Calculated properties

crystal	symmetry	system	functional	result	observed
Li13Cr3Mn2Si10HF10	P4mm	-	r2SCAN meta-GGA	bulk modulus B_0 94 GPa	-
CaPb4Te5	I4/m	-	r2SCAN+rVV10	net magnetization 0.0 μ_B/atom	-
InAs2Se2	R-3m	spin-orbit: if heavy	r2SCAN with the coupling to phonons	γ (r2SCAN, with SOC correction if any) 8.20 mJ/(mol K²)	-
chalcopyrite MgSiAs2	-	-	HSE06 hybrid DFT	calculated band gap E_g 1.8 eV	band gap 1.83 eV
Cr3Re2C4	R3m	(10-17) surface, no spin	r2SCAN meta-GGA	specific surface energy 3.3 J/m²	-
LiNbRhTl	F-43m	-	r2SCAN meta-GGA	volumetric mass density 10.53 g/cc; signed distance to the hull of all other phases (positive above) 135 meV/atom; cohesive energy (E_coh) 4.10 eV/atom	-
YV(BO3)2	R-3	-	r2SCAN meta-GGA	mean atomic volume 10 Å3/atom	-
HBr (010)	Pnma	-	r2SCAN+D4	ionization potential (IP) 7.7 eV	-
NaN3	Pa-3	-	r2SCAN meta-GGA	G 14 GPa; Young's modulus 35 GPa	-
MnGe3O8	Immm	-	r2SCAN meta-GGA	mean atomic volume 9 Å3/atom	-
Cs2Er2W2SiO12	P2_12_12_1	-	PBE0, of the electrons alone, at long wavelengths	optical refractive index 1.669; birefringence 0.008	-
KSnSb	R3m	temperature: 600, bands: hse06, carriers: electrons, doping: 19	perturbation theory (r2SCAN)	ε_∞ (AMSET input) 9.7	-
Na2AlNbO5	Ima2	-	HSE06 hybrid DFT	calculated band gap E_g 4.1 eV	-
Hf2WC3	R-3m	-	r2SCAN meta-GGA	G 188 GPa; Young's modulus 464 GPa	-
wurtzite CdSe	-	-	HSE06 hybrid DFT	heat of formation -0.8 eV/atom	formation enthalpy -144.8 kJ/mol
Pa4TiMo	P6/mmm	-	DFT (PBEsol)	mean atomic volume 20 Å3/atom	-